As measured, unstrained SiC (R3m) has a volume of 10.35 Å³/atom (diffraction). We ran r2SCAN on SiC in #156 (+3% equibiaxial strain in (112̄0)) and found that its atomic volume is 10.9 A^3/atom.
When MoHfTaC₃ in #44 is calculated with MS-B86bl, the ΔE_f is -0.48 eV atom⁻¹.
We ran optB88-vdW on CrCu3Te4 in P-43m and found that its DOS within ~0.4 eV of E_F is 0.439 states/eV per atom, its spin polarisation in the vicinity of the Fermi level is 61.41 % and its maximum local spin moment is 1.622 μ_B.
When CsCl-type MgY is calculated with PBEsol (remark: without LO-TO splitting), the highest-frequency Γ mode without LO–TO splitting is 229 cm-1.